Calculated properties

1. tetragonal Cu$_{2}$S (copper sulfide) (P4$_{3}$2$_{1}$2): DFT-r2SCAN electron effective mass for density of states calculations 0.29 m0, lightest principal electron mass 0.29 m0, electron effective mass in the heaviest direction 0.30 m0, vertical energy gap from the conduction band edge to the next band up 0.26 eV, valence-band DOS effective mass 3.88 m0, lowest hole effective mass in any crystal direction 1.75 m0; vs lab value: Cu2S (γ): hole mass = 1.7 m_e (300 K)
2. AgIn2PS2 (I-4m2): r2SCAN+rVV10 electron effective mass for density of states calculations 0.11 m0, lightest principal electron mass 0.11 m0, electron effective mass in the heaviest direction 0.14 m0, vertical energy gap from the conduction band edge to the next band up 1.87 eV, valence-band DOS effective mass 1.55 m0, lowest hole effective mass in any crystal direction 0.68 m0
3. tetragonal LuOI (P4/nmm): r2SCAN+rVV10 electron effective mass for density of states calculations 4.41 m0, lightest principal electron mass 1.51 m0, electron effective mass in the heaviest direction 4.62 m0, vertical energy gap from the conduction band edge to the next band up 0.00 eV, valence-band DOS effective mass 3.61 m0, lowest hole effective mass in any crystal direction 0.46 m0
4. trigonal InGaHfS$_{5}$ (indium gallium hafnium sulfide) (P$\bar{3}$m1): r2SCAN+rVV10 electron effective mass for density of states calculations 0.39 m0, lightest principal electron mass 0.22 m0, electron effective mass in the heaviest direction 11.32 m0, vertical energy gap from the conduction band edge to the next band up 0.32 eV, valence-band DOS effective mass 5.21 m0, lowest hole effective mass in any crystal direction 1.71 m0
5. cubic Ba$_{2}$ZnTeO$_{6}$ (Fm$\bar{3}$m): r2SCAN+rVV10 electron effective mass for density of states calculations 0.24 m0, lightest principal electron mass 0.25 m0, electron effective mass in the heaviest direction 0.25 m0, vertical energy gap from the conduction band edge to the next band up 4.10 eV, valence-band DOS effective mass 7.05 m0, lowest hole effective mass in any crystal direction 2.17 m0
6. matlockite-type CaHBr: r2SCAN+rVV10 electron effective mass for density of states calculations 0.89 m0, lightest principal electron mass 0.55 m0, electron effective mass in the heaviest direction 2.69 m0, vertical energy gap from the conduction band edge to the next band up 0.70 eV, valence-band DOS effective mass 1.46 m0, lowest hole effective mass in any crystal direction 0.47 m0
7. trigonal Sc$_{2}$In$_{4}$O$_{9}$ (scandium indium oxide) (P$\bar{3}$c1): DFT-r2SCAN electron effective mass for density of states calculations 0.32 m0, lightest principal electron mass 0.32 m0, electron effective mass in the heaviest direction 0.36 m0, vertical energy gap from the conduction band edge to the next band up 1.14 eV, valence-band DOS effective mass 2.99 m0, lowest hole effective mass in any crystal direction 1.98 m0
8. α-HfNI: r2SCAN+rVV10 electron effective mass for density of states calculations 1.22 m0, lightest principal electron mass 0.29 m0, vertical energy gap from the conduction band edge to the next band up 1.67 eV, valence-band DOS effective mass 0.66 m0, lowest hole effective mass in any crystal direction 0.17 m0, m$_{h}$* along the heaviest direction 1.69 m0
9. LiZnP (F-43m): DFT-r2SCAN electron effective mass for density of states calculations 0.776 m0, lightest principal electron mass 0.206 m0, electron effective mass in the heaviest direction 0.206 m0, vertical energy gap from the conduction band edge to the next band up 2.03 eV, valence-band DOS effective mass 1.657 m0, lowest hole effective mass in any crystal direction 0.366 m0
10. monoclinic RbAg$_{3}$TeSe (C2/m): r2SCAN+rVV10 electron effective mass for density of states calculations 0.16 m0, lightest principal electron mass 0.15 m0, electron effective mass in the heaviest direction 0.21 m0, vertical energy gap from the conduction band edge to the next band up 1.18 eV, valence-band DOS effective mass 1.57 m0, lowest hole effective mass in any crystal direction 0.25 m0
11. Sn3O4 (C2/m): DFT-r2SCAN electron effective mass for density of states calculations 1.41 m0, lightest principal electron mass 0.35 m0, electron effective mass in the heaviest direction 1.75 m0, vertical energy gap from the conduction band edge to the next band up 0.65 eV, valence-band DOS effective mass 1.31 m0, lowest hole effective mass in any crystal direction 0.50 m0
12. cubic intermetallic RbAu (Pm$\bar{3}$m): r2SCAN+rVV10 electron effective mass for density of states calculations 0.64 m0, lightest principal electron mass 0.25 m0, electron effective mass in the heaviest direction 0.25 m0, vertical energy gap from the conduction band edge to the next band up 4.50 eV, valence-band DOS effective mass 0.16 m0, lowest hole effective mass in any crystal direction 0.17 m0
13. orthorhombic NbO$_{2}$I (Pnma): r2SCAN+rVV10 electron effective mass for density of states calculations 1.02 m0, lightest principal electron mass 0.45 m0, electron effective mass in the heaviest direction 3.74 m0, vertical energy gap from the conduction band edge to the next band up 0.08 eV, valence-band DOS effective mass 1.89 m0, lowest hole effective mass in any crystal direction 0.45 m0
14. KCu2TaSe4 (Ama2): r2SCAN+rVV10 electron effective mass for density of states calculations 2.95 m0, lightest principal electron mass 0.77 m0, electron effective mass in the heaviest direction 13.78 m0, vertical energy gap from the conduction band edge to the next band up 0.40 eV, valence-band DOS effective mass 1.93 m0, lowest hole effective mass in any crystal direction 0.59 m0
15. trigonal Mg$_{2}$SbI (P$\bar{3}$m1): r2SCAN+rVV10 electron effective mass for density of states calculations 1.19 m0, lightest principal electron mass 0.44 m0, electron effective mass in the heaviest direction 0.72 m0, vertical energy gap from the conduction band edge to the next band up 1.84 eV, valence-band DOS effective mass 2.36 m0, lowest hole effective mass in any crystal direction 0.57 m0
16. rhombohedral Na$_{2}$Ge(BO$_{3}$)$_{2}$ (R$\bar{3}$m): DFT-r2SCAN electron effective mass for density of states calculations 0.47 m0, lightest principal electron mass 0.43 m0, electron effective mass in the heaviest direction 0.58 m0, vertical energy gap from the conduction band edge to the next band up 1.83 eV, valence-band DOS effective mass 2.08 m0, lowest hole effective mass in any crystal direction 1.05 m0
17. tetragonal MgIn$_{2}$Te$_{4}$ (magnesium indium telluride) (I$\bar{4}$2m): r2SCAN+rVV10 electron effective mass for density of states calculations 0.16 m0, lightest principal electron mass 0.14 m0, electron effective mass in the heaviest direction 0.21 m0, vertical energy gap from the conduction band edge to the next band up 1.35 eV, valence-band DOS effective mass 1.51 m0, lowest hole effective mass in any crystal direction 0.51 m0
18. Ca3SnH2 (Cmcm): DFT-r2SCAN electron effective mass for density of states calculations 0.40 m0, lightest principal electron mass 0.15 m0, electron effective mass in the heaviest direction 0.72 m0, vertical energy gap from the conduction band edge to the next band up 0.75 eV, valence-band DOS effective mass 0.89 m0, lowest hole effective mass in any crystal direction 0.21 m0
19. monoclinic LiCrSn$_{2}$Se$_{6}$ (lithium chromium tin selenide) (C2/m): r2SCAN+rVV10 electron effective mass for density of states calculations 1.24 m0, lightest principal electron mass 0.46 m0, electron effective mass in the heaviest direction 2.59 m0, vertical energy gap from the conduction band edge to the next band up 0.29 eV, valence-band DOS effective mass 1.45 m0, lowest hole effective mass in any crystal direction 0.39 m0
20. trigonal CdMn$_{2}$Br$_{6}$ (cadmium manganese bromide) (P$\bar{3}$1m): r2SCAN+U+rVV10 electron effective mass for density of states calculations 0.42 m0, smallest splitting between the lowest and next conduction bands near the conduction band minimum 0.47 eV, lightest principal electron mass 0.41 m0, electron effective mass in the heaviest direction 0.54 m0, vertical energy gap from the conduction band edge to the next band up 0.59 eV, valence-band DOS effective mass 7.18 m0
21. AlSiTe3 (P-31m): DFT-r2SCAN electron effective mass for density of states calculations 0.75 m0, lightest principal electron mass 0.40 m0, electron effective mass in the heaviest direction 0.44 m0, vertical energy gap from the conduction band edge to the next band up 0.37 eV, valence-band DOS effective mass 3.28 m0, lowest hole effective mass in any crystal direction 0.43 m0
22. CuCd2I5 (P21/m): r2SCAN+rVV10 electron effective mass for density of states calculations 2.75 m0, lightest principal electron mass 0.46 m0, electron effective mass in the heaviest direction 2.09 m0, vertical energy gap from the conduction band edge to the next band up 0.43 eV, valence-band DOS effective mass 2.91 m0, lowest hole effective mass in any crystal direction 0.49 m0
23. SbBr3 (P63): r2SCAN+D3 electron effective mass for density of states calculations 1.831 m0, lightest principal electron mass 0.631 m0, electron effective mass in the heaviest direction 1.042 m0, vertical energy gap from the conduction band edge to the next band up 0.46 eV, valence-band DOS effective mass 10.602 m0, lowest hole effective mass in any crystal direction 3.166 m0
24. rock-salt AgCl (Fm$\bar{3}$m): DFT-r2SCAN electron effective mass for density of states calculations 0.29 m0, lightest principal electron mass 0.29 m0, electron effective mass in the heaviest direction 0.29 m0, valence-band DOS effective mass 6.62 m0, lowest hole effective mass in any crystal direction 0.85 m0, m$_{h}$* along the heaviest direction 0.85 m0; vs lab value: electron mass = 0.302 m_e
25. rhombohedral BaPb$_{3}$SnS$_{5}$ (barium lead tin sulfide) (R3m): r2SCAN+rVV10 electron effective mass for density of states calculations 0.29 m0, lightest principal electron mass 0.24 m0, electron effective mass in the heaviest direction 0.61 m0, vertical energy gap from the conduction band edge to the next band up 0.90 eV, valence-band DOS effective mass 0.76 m0, lowest hole effective mass in any crystal direction 0.35 m0
26. trigonal LiYS$_{2}$ (lithium yttrium sulfide) (P$\bar{3}$m1): DFT-r2SCAN electron effective mass for density of states calculations 1.74 m0, lightest principal electron mass 0.51 m0, electron effective mass in the heaviest direction 1.63 m0, vertical energy gap from the conduction band edge to the next band up 3.59 eV, valence-band DOS effective mass 2.26 m0, lowest hole effective mass in any crystal direction 0.56 m0
27. monoclinic Tl$_{2}$Ge$_{2}$Se$_{5}$ (C2/c): r2SCAN+rVV10 electron effective mass for density of states calculations 2.53 m0, lightest principal electron mass 0.82 m0, electron effective mass in the heaviest direction 2.00 m0, vertical energy gap from the conduction band edge to the next band up 0.29 eV, valence-band DOS effective mass 1.91 m0, lowest hole effective mass in any crystal direction 0.91 m0
28. Cd5Se4I2 (Pm): DFT-r2SCAN electron effective mass for density of states calculations 0.16 m0, lightest principal electron mass 0.16 m0, electron effective mass in the heaviest direction 0.19 m0, vertical energy gap from the conduction band edge to the next band up 1.39 eV, valence-band DOS effective mass 3.09 m0, lowest hole effective mass in any crystal direction 1.10 m0
29. Pb2In2IBr5 (P1): DFT-r2SCAN electron effective mass for density of states calculations 0.831 m0, lightest principal electron mass 0.448 m0, electron effective mass in the heaviest direction 1.169 m0, vertical energy gap from the conduction band edge to the next band up 0.30 eV, valence-band DOS effective mass 1.612 m0, lowest hole effective mass in any crystal direction 0.511 m0
30. tetragonal Na$_{2}$ZnSnS$_{4}$ (sodium zinc tin sulfide) (I$\bar{4}$): DFT-r2SCAN electron effective mass for density of states calculations 0.36 m0, lightest principal electron mass 0.37 m0, electron effective mass in the heaviest direction 0.38 m0, vertical energy gap from the conduction band edge to the next band up 1.59 eV, valence-band DOS effective mass 0.95 m0, lowest hole effective mass in any crystal direction 0.59 m0
31. orthorhombic NiSeO$_{4}$ (Cmcm): r2SCAN+rVV10 electron effective mass for density of states calculations 5.14 m0, lightest principal electron mass 1.52 m0, electron effective mass in the heaviest direction 12.17 m0, vertical energy gap from the conduction band edge to the next band up 0.66 eV, valence-band DOS effective mass 4.65 m0, lowest hole effective mass in any crystal direction 2.99 m0
32. GaGeTe (R-3m): r2SCAN+D4 electron effective mass for density of states calculations 0.32 m0, smallest splitting between the lowest and next conduction bands near the conduction band minimum 0.59 eV, lightest principal electron mass 0.16 m0, electron effective mass in the heaviest direction 0.26 m0, vertical energy gap from the conduction band edge to the next band up 0.63 eV, valence-band DOS effective mass 0.38 m0